Calculated properties

## orthorhombic GeS<sub>2</sub>
RPBE results
remark: it relaxed far from the starting structure
atomic volume: 31.8 Å³/atom
measured: volume 24.82 Å³/atom (diffraction)

## BiO<sub>12</sub>P<sub>3</sub>Pb<sub>3</sub> in Cc
DFT (r2SCAN) results
formation energy per atom: -2.05 eV/atom

## natrotantite (Na<sub>2</sub>O<sub>11</sub>Ta<sub>4</sub>), geometry: r2SCAN
G0W0@r²SCAN results
computed electronic band gap: 5.39 eV
measured: band gap 4.1 eV (powder, UV-vis diffuse reflectance)

## double perovskite Ba<sub>2</sub>O<sub>6</sub>TaYb
hybrid DFT (HSE06) results
spin magnetic moment of Yb: 0.98 μ_B

## CdGe<sub>2</sub>Na<sub>2</sub>S<sub>6</sub> in Cc
r²SCANh results
computed minimum vertical gap between the valence and conduction bands: 3.47 eV

## C15 HoPt<sub>2</sub>
BEEF-vdW results
formation energy per atom: -1.08 eV/atom

## BaO<sub>4</sub>S in Pnma
HSEsol results
clamped-ion dielectric permittivity ε(∞): 2.71

## ClKO<sub>4</sub> in Pnma
PBE0 results
clamped-ion dielectric permittivity ε(∞): 2.07

## A15 Nb<sub>3</sub>Pb
hybrid DFT (HSE06) results
magnetization M: 0.18 μ_B/atom

## Nowotny–Juza LiPZn
revPBE results
computed electronic band gap: 1.44 eV
measured: band gap 2.04 eV (half-Heusler)

## FeB-type HfSi in Pnma
vdW-DF2 results
lattice parameter along the a axis: 7.033 Å
lattice constant b: 3.846 Å
cell length c: 5.323 Å
measured: a = 6.889, b = 3.772, c = 5.223 Å (diffraction, on the paper's own axes)

## C15 LaRu<sub>2</sub> in Fd-3m
hybrid DFT (HSE06) results
spin magnetic moment of La: 0.14 μ_B
spin magnetic moment of Ru: 1.08 μ_B

## scheelite-type CaMoO4 in I41/a
PBE+U results
remark: the highest of several in any direction
long-wavelength LO phonon frequency ω<sub>LO</sub>: 884 cm⁻¹

## B1 BrNa
PBE+D3 results
static ε<sub>r</sub>: 6.1
measured: static permittivity 5.99 (NaCl structure)

## perovskite F<sub>3</sub>KMg in Pm-3m
B3LYP results
lattice parameter along the a axis: 4.022 Å
measured: a = 3.989 Å (cubic perovskite)

## europium bismuth tungsten oxide (EuBiW<sub>2</sub>O<sub>9</sub>) in Pnma
DFT (PBEsol) results
spin magnetic moment of Eu: 5.94 μ_B

## cyanospinel C<sub>4</sub>K<sub>2</sub>N<sub>4</sub>Zn
rVV10 results
elastic constant C<sub>33</sub>: 28.1 GPa
elastic constant C<sub>44</sub>: 2.7 GPa
elastic constant C<sub>66</sub>: 2.7 GPa

## manganese zinc arsenide (Mn<sub>2</sub>ZnAs<sub>2</sub>) in P-3m1
LAK results
atomic volume: 23.4 Å³/atom
measured: volume 19.13 Å³/atom (diffraction)

## tetragonal P<sub>2</sub>Zn<sub>3</sub>
BLYP results
formation energy per atom: -0.26 eV/atom
measured: formation enthalpy -159 kJ/mol, or -0.3296 eV/atom (298 K, relative to white phosphorus)

## sodium aluminum oxide (NaAl<sub>11</sub>O<sub>17</sub>) in P6<sub>3</sub>/mmc
HSE06+D3 results
shear modulus of a randomly oriented polycrystal: 74.5 GPa
polycrystalline Young's modulus E: 195 GPa
ν (polycrystalline): 0.310
elastic constant C<sub>11</sub>: 358 GPa
elastic constant C<sub>12</sub>: 139 GPa
elastic constant C<sub>13</sub>: 73.2 GPa
measured: Young's modulus 210 GPa (β-Al2O3), Poisson's ratio 0.25 (beta alumina, ceramic, nominal composition), C11 351 GPa (beta alumina, single crystal, optical interferometry), C12 136 GPa (beta alumina, single crystal, optical interferometry)

## half-Heusler TiNiSn in F-43m
r²SCAN+D4 results
elastic constant C<sub>33</sub>: 252 GPa
elastic constant C<sub>44</sub>: 74.2 GPa
elastic constant C<sub>66</sub>: 74.2 GPa

## TaCl3 in C2/m
rev-vdW-DF2 results
atomic volume: 23.0 Å³/atom
measured: TaCl3 (Fd-3m): volume 41.17 Å³/atom (diffraction)

## BFeO<sub>4</sub>Pb in Pnma
revPBE results
lattice parameter along the a axis: 7.554 Å
lattice constant b: 6.075 Å
cell length c: 8.446 Å
measured: a = 6.984, b = 5.974, c = 8.345 Å (diffraction, on the paper's own axes)

## P<sub>2</sub>S<sub>6</sub>Zn<sub>2</sub> in C2/m
BEEF-vdW results
lattice parameter along the a axis: 6.053 Å
lattice constant b: 10.469 Å
cell length c: 7.175 Å
lattice parameter β: 106.46 degrees
measured: a = 5.958, b = 10.325, c = 6.765 Å (monoclinic layered, single crystal, single-crystal XRD, on the paper's own axes)